## ordered Hf₀.₈Zr₀.₂C (#12), neutral Hfᵢ defect, 30-atom cell, from the pure elements
r2SCAN+rVV10 results
remark: doubtful: it includes the strain energy of another functional's geometry
E_f: 10.25 eV

## Ge₂Sn (#164)
DFT-PBEsol results
a: 4.223 Å
lattice parameter c: 10.36 Å
density ρ: 5.478 g/cm³
average nearest-neighbour interatomic distance: 2.513 Å
minimum pair distance r_min (H atoms omitted): 2.464 Å

## alpha-lead fluoride (010) surface (#62), 7.8 Å film
DFT-PBEsol results
remark: doubtful: it includes the strain energy of another functional's geometry
surface energy σ: 0.43 J m-2

## Ba₂O₆SnZr (#123), neutral V(O) defect (next to 2 Zr), 30-atom cell
DFT-PBEsol results
computed max. energy gap near E_F: 2.874 eV
computed highest occupied to lowest unoccupied eigenvalue gap: 0.081 eV
experiment: undoped BaZr0.5Sn0.5O3 (alloy, Pm-3m): band gap = 4.2 eV (UV-vis diffuse reflectance at room temperature)

## SrS (strontium sulfide), (110)-cut slab, about 8 Å thick, with Ba for the outermost Sr
DFT-PBE results
ionization potential (IP): 3.53 eV

## HfO₄Sn (#65), neutral V(Hf) defect, 24-atom cell
DFT-PBE results
computed max. energy gap near E_F: 2.334 eV
computed highest occupied to lowest unoccupied eigenvalue gap: 0.000 eV

## NbS₄W (#8), 2D sheet, 1 layer
vdW-DF-cx results
DOS within ~0.2 eV of E_F: 0.460 states/eV per atom

## GaN₃ScY (#156), neutral V(N) defect (next to 3 Sc and 3 Y), 24-atom cell
DFT-PBEsol results
average outward displacement of the defect's nearest neighbors: 0.052 Å
maximum host-atom displacement: 0.071 Å